First-principles data

CuInSSe (Pmm2) | MACE-MPA-0 (machine-learned potential) | G_Hill 20.58 GPa | Young's modulus E in the Hill approximation 55.19 GPa | Poisson's ratio (Voigt–Reuss–Hill average) 0.341 | polycrystalline longitudinal sound velocity 4.092 km/s | polycrystalline shear wave velocity 2.011 km/s | Debye characteristic temperature from elastic data 234.4 K
delafossite CuGaO2 | DFT (r2SCAN) | G_Hill 66.58 GPa | Young's modulus E in the Hill approximation 177.2 GPa | C11 261.1 GPa | C12 92.30 GPa | C13 106.5 GPa
L12 Pd3Sn | DFT (PBEsol) (remark: doubtful: differences from other cells or methods may come from unequal k-meshes, smearings or other settings) | G_Hill 65.96 GPa | Young's modulus E in the Hill approximation 175.7 GPa | C11 238.9 GPa | C12 141.4 GPa | C44 80.81 GPa | Poisson's ratio (Voigt–Reuss–Hill average) 0.332
CoPt7Si8 (Pm) | PET-OMat-S (machine-learned potential) | G_Hill 62.37 GPa | Young's modulus E in the Hill approximation 167.4 GPa | Poisson's ratio (Voigt–Reuss–Hill average) 0.342 | polycrystalline longitudinal sound velocity 4.750 km/s | polycrystalline shear wave velocity 2.326 km/s | Debye characteristic temperature from elastic data 316.5 K
Mg6N2PSb (P4/mmm) | PET-OMat-S (machine-learned potential) | G_Hill 58.08 GPa | Young's modulus E in the Hill approximation 141.3 GPa | C11 146.1 GPa | C12 54.79 GPa | C13 49.66 GPa | C33 148.0 GPa
HfGe2SiO8 (Pmmm) | SevenNet-l3i5 (machine-learned potential) | G_Hill 122.2 GPa | Young's modulus E in the Hill approximation 309.5 GPa
In3AlAs3Bi (R3m) | PET-OMat-S (machine-learned potential) | G_Hill 18.37 GPa | Young's modulus E in the Hill approximation 48.41 GPa | C11 70.38 GPa | C12 28.61 GPa | C13 29.46 GPa | C33 83.00 GPa
Zn3S2Te (P3m1) | PET-OMat-S (machine-learned potential) | G_Hill 26.88 GPa | Young's modulus E in the Hill approximation 69.43 GPa | C11 96.99 GPa | C12 34.41 GPa | C13 31.82 GPa | C33 110.5 GPa
ordered CdS0.75Te0.25 (Cm) | Stillinger-Weber (force field) | G_Hill 33.55 GPa | Young's modulus E in the Hill approximation 83.89 GPa | Poisson's ratio (Voigt–Reuss–Hill average) 0.250 | polycrystalline longitudinal sound velocity 4.405 km/s | polycrystalline shear wave velocity 2.542 km/s | Debye characteristic temperature from elastic data 280.3 K
ordered Ta0.5Nb0.5Ru (P4/mmm) | PET-MAD-S 1.6 (machine-learned potential) (remark: doubtful: it relaxed to a cell whose proportions differ from the given one's by over 8%) | G_Hill 46.84 GPa | Young's modulus E in the Hill approximation 130.5 GPa | C11 281.0 GPa | C12 143.9 GPa | C13 185.7 GPa | C33 234.5 GPa
cubic LaAlO3 (Pm-3m) | DFT (PBE) | G_Hill 128.5 GPa | Young's modulus E in the Hill approximation 315.1 GPa | C11 326.8 GPa | C12 124.4 GPa | C44 150.8 GPa
LiAu7O4 (C2/m) | SevenNet-l3i5 (machine-learned potential) | G_Hill 6.62 GPa | Young's modulus E in the Hill approximation 19.33 GPa | Poisson's ratio (Voigt–Reuss–Hill average) 0.460 | polycrystalline longitudinal sound velocity 2.739 km/s | polycrystalline shear wave velocity 0.743 km/s | Debye characteristic temperature from elastic data 98.67 K
ordered GeTe0.25Se0.75 (R3m) | DFT (LDA) | G_Hill 33.06 GPa | Young's modulus E in the Hill approximation 81.16 GPa | C11 115.0 GPa | C12 27.77 GPa | C13 31.37 GPa | C33 57.64 GPa
PbSi5 (C2/m) | PET-OMat-S (machine-learned potential) | G_Hill 39.84 GPa | Young's modulus E in the Hill approximation 100.0 GPa | Poisson's ratio (Voigt–Reuss–Hill average) 0.255 | polycrystalline longitudinal sound velocity 5.422 km/s | polycrystalline shear wave velocity 3.108 km/s | Debye characteristic temperature from elastic data 359.8 K
TaTe4 (P4/mcc) | PET-OMat-S (machine-learned potential) | G_Hill 11.45 GPa | Young's modulus E in the Hill approximation 30.55 GPa | C11 40.11 GPa | C12 32.42 GPa | C13 6.77 GPa | C33 111.7 GPa
rock-salt NiH | PET-OMat-S (machine-learned potential) | G_Hill 59.05 GPa | Young's modulus E in the Hill approximation 161.8 GPa | C11 273.8 GPa | C12 175.5 GPa | C44 66.73 GPa | Poisson's ratio (Voigt–Reuss–Hill average) 0.370
SnPtS4 (P-3m1) | PBE+D3(BJ) | G_Hill 29.21 GPa | Young's modulus E in the Hill approximation 72.23 GPa | C11 165.8 GPa | C12 47.77 GPa | C13 23.11 GPa
Sb2SSeTe (R3m) | PET-MAD-S 1.6+D3(BJ) (machine-learned potential) | G_Hill 20.31 GPa | Young's modulus E in the Hill approximation 51.54 GPa | C11 75.24 GPa | C12 24.56 GPa | C13 24.14 GPa | C33 47.11 GPa
MgHg2S3 (P3m1) | SevenNet-l3i5 (machine-learned potential) | G_Hill 14.88 GPa | Young's modulus E in the Hill approximation 40.48 GPa | C11 72.91 GPa | C12 39.51 GPa | C13 33.50 GPa | C33 75.22 GPa
SrHfCl2 (P-3m1) | PET-MAD-S 1.6 (machine-learned potential) | G_Hill 35.14 GPa | Young's modulus E in the Hill approximation 83.52 GPa | C11 105.4 GPa | C12 33.77 GPa | C13 16.47 GPa | C33 70.44 GPa
BC8 Si | PET-OMAD-S (machine-learned potential) | G_Hill 38.79 GPa | Young's modulus E in the Hill approximation 101.0 GPa | total energy with respect to the C2/m structure 39.37 meV/atom | Poisson's ratio (Voigt–Reuss–Hill average) 0.302 | calculated Vickers hardness (empirical relation) 5.857 GPa | polycrystalline longitudinal sound velocity 7.253 km/s [expt.: Si (Fd-3m): shear modulus 66.2 GPa, Young's modulus 163 GPa (single crystal, listed for {111} crack plane), Poisson's ratio 0.27 (single crystal, in (100) plane), Vickers hardness 12 GPa, longitudinal speed of sound 9.05 km/s]
Sc2O2Se (I4/mmm) | DFT (PBE) | G_Hill 27.46 GPa | Young's modulus E in the Hill approximation 75.28 GPa | C11 223.4 GPa | C12 58.73 GPa | C13 37.45 GPa
ordered HfS0.5Se1.5 (P3m1) | MACE-MPA-0+D3(BJ) (machine-learned potential) | G_Hill 24.87 GPa | Young's modulus E in the Hill approximation 60.00 GPa | C11 122.8 GPa | C12 18.17 GPa | C13 6.94 GPa | C33 41.01 GPa
Pd6GeSi2 (P-62m) | MACE-MPA-0 (machine-learned potential) | G_Hill 42.68 GPa | Young's modulus E in the Hill approximation 118.0 GPa | C11 222.1 GPa | C12 154.7 GPa | C13 151.6 GPa | C33 167.7 GPa
Sr2YInSe5 (Cmc2_1) | MACE-MPA-0 (machine-learned potential) | G_Hill 20.11 GPa | Young's modulus E in the Hill approximation 50.67 GPa | Poisson's ratio (Voigt–Reuss–Hill average) 0.260 | polycrystalline longitudinal sound velocity 3.514 km/s | polycrystalline shear wave velocity 2.002 km/s | Debye characteristic temperature from elastic data 217.0 K
Cu6SnGa (Pmm2) | PET-MAD-S 1.6 (machine-learned potential) | G_Hill 47.20 GPa | Young's modulus E in the Hill approximation 124.9 GPa | Poisson's ratio (Voigt–Reuss–Hill average) 0.323 | polycrystalline longitudinal sound velocity 4.472 km/s | polycrystalline shear wave velocity 2.285 km/s | Debye characteristic temperature from elastic data 323.5 K
ordered Sn0.25Si0.75 (P-4m2) | revTPSS | G_Hill 45.92 GPa | Young's modulus E in the Hill approximation 114.5 GPa | C11 144.2 GPa | C12 29.05 GPa | C13 52.20 GPa | C33 122.2 GPa
TaNb2C3 (C2/m) | PET-OMat-S (machine-learned potential) | G_Hill 132.9 GPa | Young's modulus E in the Hill approximation 345.0 GPa | Poisson's ratio (Voigt–Reuss–Hill average) 0.298 | polycrystalline longitudinal sound velocity 6.854 km/s | polycrystalline shear wave velocity 3.677 km/s | Debye characteristic temperature from elastic data 544.1 K
NaCdP (P6_3mc) | PET-OMAD-S (machine-learned potential) | G_Hill 18.67 GPa | Young's modulus E in the Hill approximation 46.81 GPa | C11 95.18 GPa | C12 33.30 GPa | C13 2.61 GPa | C33 47.07 GPa
CoNi2Cu2 (R-3m) | PET-OMat-S (machine-learned potential) | G_Hill 74.23 GPa | Young's modulus E in the Hill approximation 194.9 GPa | C11 305.2 GPa | C12 121.9 GPa | C13 98.01 GPa | C33 314.8 GPa
Nb2Ge (P-3m1) | PET-OMat-S (machine-learned potential) | G_Hill 29.76 GPa | Young's modulus E in the Hill approximation 83.80 GPa | C11 216.3 GPa | C12 118.8 GPa | C13 107.7 GPa | C33 265.8 GPa
Li2FeNiO4 (I-4m2) | SevenNet-0 (machine-learned potential) | G_Hill 43.45 GPa | Young's modulus E in the Hill approximation 112.1 GPa | C11 149.8 GPa | C12 89.01 GPa | C13 64.62 GPa | C33 98.47 GPa